| Compound | Space group | System | experimental value | Theory | Remark | Magnetization M [μ_B/atom] |
|---|---|---|---|---|---|---|
| FePd3 | P4/mmm | - | FePd3 (Cu3Au type (L1_2), Pm-3m): saturation moment per atom 0.975 μB | rVV10 | - | 0.0 |
| CoPd2Zn | P4mm | - | - | DFT-r2SCAN | - | 0.5 |
| RbCuMnTe2 | I-4m2 | [001] axis strained uniaxially by +1.2% | - | DFT-PBEsol | - | 1.0 |
| MnN2Se2 | P-3m1 | +3% isotropic strain within the (0001) plane | - | rev-vdW-DF2 | - | 0.6 |
| CuMg3O4 | R-3m | lattice fixed to that of CdMg3O4 | - | vdW-DF-C09 | - | 0.1 |
| MnRh2Al | P4/mmm | - | - | DFT-r2SCAN | - | 1.1 |
| Heusler MnPd2In | - | +3% isotropic strain within the (001) plane | - | SCAN+rVV10 | - | 1.1 |
| CaCoSb2 | P4/nmm | at 2 GPa | - | DFT-HSE06 | - | 0.4 |
| NpFe2Si2 | I4/mmm | +1.5% isotropic strain within the (001) plane | - | PBEsol+SOC | doubtful | 0.0 |
| UPt2Al3 | P6/mmm | - | - | DFT-r2SCAN | not the ground state | 0.4 |
| Sr2MnReO6 | Fm-3m | 8 GPa | Sr2MnReO6 (double perovskite, P21/c) at ambient pressure: saturation moment per atom 0.28 μB (4.2 K, at 5 T) | BEEF-vdW | doubtful | 0.1 |
| Fe6GaGe | P4/mmm | +3% biaxial strain in the (001) plane | - | WC | - | 1.7 |
| UMn2Ge2 | I4/mmm | - | net moment 1.2 μB/atom (roughly, at a low temperature, by pulsed-field magnetisation, on a single crystal) | HISS | - | 2.3 |
| USb2 | Pnma | - | - | DFT-r2SCAN | - | 0.8 |
| RhCo4Ga5 | P4/mmm | [001] axis strained uniaxially by +1% | - | DFT-r2SCAN | - | 0.2 |
| GdOH | R-3m | - | - | DFT-PBEsol | - | 2.3 |